Computed values

r2SCAN gives tetragonal NpCo2Si2 (I4/mmm) a net moment of 0.00 μB/atom.
r2SCAN predicts that tetragonal Fe2Pt9In (P4/mmm) has a net moment of 0.00 μB/atom.
r2SCAN gives rhombohedral NiTeS2 (R-3m) a net moment of 0.00 μB/atom.
r2SCAN+rVV10 gives La4BiAs2 (Cmcm) a net moment of 0.14 μB/atom.
r2SCAN predicts that Gd3TaO7 (P-1) has a net moment of 0.00 μB/atom.
r2SCAN gives monoclinic TlCoZrS3 (P21/m) a net moment of 0.00 μB/atom.
r2SCAN gives tetragonal FeAu4 (I4/m) a net moment of 0.00 μB/atom. As measured, FeAu4 (alloy, Fm-3m) has a saturation moment per atom of 0.52 μB (saturation magnetisation at 5 K).
r2SCAN+rVV10 predicts that monoclinic RaN (C2/m) has a net moment of 0.00 μB/atom.
r2SCAN gives monoclinic Ti4Cu3Ga2 (C2/m) a net moment of 0.00 μB/atom.
r2SCAN+U+rVV10 predicts that tetragonal K2MnBr4Cl2 (I4/mmm) has a net moment of 0.00 μB/atom.
r2SCAN+U gives NaPuW2O8 (I-4) a net moment of 0.42 μB/atom.
r2SCAN predicts that monoclinic YSc12Zr5 (C2/m) has a net moment of 0.17 μB/atom.
r2SCAN predicts that monoclinic Li3MnCr2S6 (C2/m) has a net moment of 0.83 μB/atom.
r2SCAN predicts that hexagonal MnPtZn (P-62m) has a net moment of 0.00 μB/atom.
r2SCAN predicts that orthorhombic WMoCo (Fddd) has a net moment of 0.00 μB/atom.
r2SCAN+U gives MnIrO4 (Cmmm) a net moment of 0.35 μB/atom.